formula & space group & case & theory & static dielectric constant κ & experimental value \\
\hline
thenardite (sodium sulphate) & - & - & DFT-PBEsol & 5.7 & static permittivity = 7.9 (298 K) \\
rutile hafnia & - & - & DFT-PBEsol & 26.1 & HfO2 (phase not stated): static permittivity = 25 (bulk value) \\
KF & Fm-3m & +2% uniaxial strain along [001], other dimensions held & PBE+D3(BJ) & 6.3 & unstrained KF (Fm-3m): static permittivity = 5.5 (table mostly at 300 K) \\
tetragonal lanthanum arsenate & I4_1/amd & under 12 GPa pressure & DFT (LDA) & 9.8 & - \\
forsterite (magnesium orthosilicate) & - & under 6 GPa pressure & DFT-PBEsol & 6.6 & Mg2SiO4 (forsterite, Pnma) at ambient pressure: static permittivity = 6.2 (298 K) \\
Zn4S3Se & Pm & - & DFT-PBEsol & 9.2 & - \\
LiNO3 & R-3c & - & DFT-PBEsol & 7.0 & - \\
tetragonal ordered Hf0.75Ti0.25O2 & P-42m & at the lattice parameters of Hf3ZrO8 & DFT-PBEsol & 32.9 & - \\
Na3ClI2 & P-3m1 & -1.5% biaxial strain in the (0001) plane & DFT-PBE & 7.7 & - \\
trigonal AlGaCu2O4 & P-3m1 & under uniaxial strain of -1% in the [11-20] direction & DFT-PBEsol & 10.0 & - \\
2H-CuAlO2 & P63/mmc & at 15 GPa & DFT-PBEsol & 9.6 & CuAlO2 (R-3m) at ambient pressure: static permittivity = 9.3 (single crystal, in the basal plane, infrared reflectance and fringe fit) \\
orthorhombic hafnium silicate & Cmmm & - & DFT-PBE & 24.9 & HfSiO4 (I41/amd): static permittivity = 9.71 (powder, LCR meter at 1 MHz) \\